Compound  Space group  Case  Functional  Remark  Result  experiment
TiWO5  Amm2  -  SevenNet-0 (machine-learned potential)  -  mean atomic volume 13.4 Å³/atom  -
boron nitride  -  2D form  GGA-PBE  -  unit cell dimension a 2.509 Å; mean distance to the closest neighbouring atom 1.449 Å; z_max − z_min of the atomic positions 0.000 Å  -
ZrNb3Si2C6  P3m1  -  GGA-PBEsol  doubtful: it includes the strain energy of another functional's geometry  ΔE_f 0.02 eV per atom  -
ordered Mg0.5Zn0.5O  P-4m2  (110) biaxial strain, ε = -0.8%  HSE06@PBE  -  calculated direct band gap 3.596 eV  Mg0.5Zn0.5O (alloy, P63mc): band gap 4.5 eV (film)